With GGA-PBEsol, we obtain for CaPdAuZn in R3m (on the lattice of CaPdCuZn) a ρ(300 K) of 12.3 μΩ-cm.

With AM05, we obtain for trigonal Cu2Pt3 in P-3m1 a computed band gap of 0.00 eV.

With GGA-PBEsol, we obtain for In2Ga4P3Sb3 in P3m1 an elastic stiffness constant C44 of 27.05 GPa, a Poisson's ratio (Hill) of 0.281, a calculated Vickers hardness (empirical relation) of 4.489 GPa, a speed of sound (longitudinal, polycrystalline) of 4.362 km/s, a transverse elastic wave velocity in the polycrystal of 2.405 km/s and an elastic Debye temperature θD of 269.3 K.

With GGA-PBEsol, we obtain for SrLaPt2Zn2 in P-3m1 (remark: without LO-TO splitting) a maximum zone-center phonon frequency (no LO-TO splitting) of 193 cm-1.

With WC, we obtain for rhombohedral ordered MgSe0.5Te0.5 in R-3m a hole effective mass (harmonic mean over directions) of 0.298 mₑ.

Calculations on trigonal HfPt3S8 in P-3m1 with r²SCAN+rVV10 yield a hole effective mass (harmonic mean over directions) of 1.539 mₑ.

When Ag2TeS3 (Cc) is measured, a = 6.783, b = 11.567, c = 7.693 Å (single crystal, 300 K, single-crystal X-ray diffraction, on the paper's own axes). Calculations on Ag2TeS3 in Cc with GGA-PBEsol yield an a of 6.801 angstrom, a b-axis length of 11.36 angstrom, a unit cell dimension c of 7.489 angstrom, a density ρ of 5.565 g/cm^3, a mean NN distance of 2.429 angstrom and a ∠(a, c) of the conventional cell of 114.9 degrees.

With r²SCAN+rVV10, we obtain for Ga3AlP2Sb2 in R3m (+1.2% uniaxial strain along [11-20]) an average volume per atom of 24.4 Å³ per atom.

Measurements on Cu2ZnSnSe4 (I-42m) find a density of 5.67 g/cm³ (stannite, 298 K) and a = 5.688, c = 11.401 Å (powder XRD). With r²SCAN, we obtain for stannite CZTSe a density ρ of 5.634 g/cm^3, a mean NN distance of 2.438 angstrom, an a of 5.690 angstrom, a unit cell dimension c of 11.42 angstrom and an average distance from Se to its 4 nearest neighbors of 2.469 angstrom.

Calculations on MgHg3SeTe3 in Cm with GGA-PBEsol yield a computed band gap of 0.00 eV.

Calculations on rhombohedral CGa4Cl6O in R3m with r²SCAN+D3(BJ) yield a density ρ of 2.850 g/cm^3, a mean NN distance of 1.986 angstrom, an a of 12.21 angstrom, a unit cell dimension c of 7.030 angstrom and a mean radius of the first coordination shell around the gallium site of 2.239 angstrom.

Calculations on orthorhombic Cu3Al5 in Fmm2 with PET-OMAD-S (machine-learned potential) yield an average volume per atom of 13.9 Å³ per atom.

Calculations on orthorhombic ScGe2 (scandium digermanide) in Cmcm (ε_[001] = +1.2%, uniaxial) with PET-OMAD-S (machine-learned potential) yield a minimum optical phonon frequency ω_min at the Γ point (imaginary modes negative) of 77.26 cm-1.

Calculations on tetragonal MnPdCuGe2 in I-4m2 with HSE yield an elastic stiffness constant C44 of 6.30 GPa and a largest atomic spin magnetic moment of 4.502 Bohr magnetons.

Calculations on Cu3Au-type TaIr3 with GGA-PBEsol (remark: without LO-TO splitting) yield a maximum zone-center phonon frequency (no LO-TO splitting) of 179 cm-1.

With HSE, we obtain for rhombohedral RbRhS2 in R-3m a computed minimum vertical band gap of 2.309 eV.

Calculations on TaWS3Te in P3m1 (+2% uniaxial strain along [1-100]) with r²SCAN+D3(BJ) yield an average transverse strain of -0.356 %.

Calculations on orthorhombic NiP (nickel monophosphide) in Cmcm (at the lattice parameters of MoP) with r²SCAN (remark: without LO-TO splitting) yield a maximum zone-center phonon frequency (no LO-TO splitting) of 234 cm-1.

With r²SCAN-L, we obtain for Y2Se2Te in P-3m1 an E_form of -1.85 eV per atom.

Calculations on LiZnP in P63mc with HSE yield a computed minimum vertical band gap of 2.054 eV.

With GGA-PBEsol, we obtain for monoclinic ScInAl2N4 in P2/m a minimum optical phonon frequency ω_min at the Γ point (imaginary modes negative) of 152.6 cm-1, an orientationally averaged electronic relative permittivity εr,∞ of 7.615 and a zero-frequency electronic refractive index (directional average) of 2.760.

With EV93, we obtain for CaPbO3 in C2/m a hole effective mass (harmonic mean over directions) of 2.345 mₑ.

With r²SCAN, we obtain for YPt2Cu in P4/mmm (on the lattice of YPt2Pd) a computed band gap of 0.00 eV.

Calculations on tetragonal ZrNi2Si2 in I4/mmm ((110) plane strained biaxially by -1.5%) with r²SCAN yield a N(E) within ~0.2 eV of EF of 0.530 states/eV per atom, a ΔE vs. the undeformed cell of 6.410 meV atom⁻¹ and an avg. in-plane stress (+ = tension) of -5.125 GPa.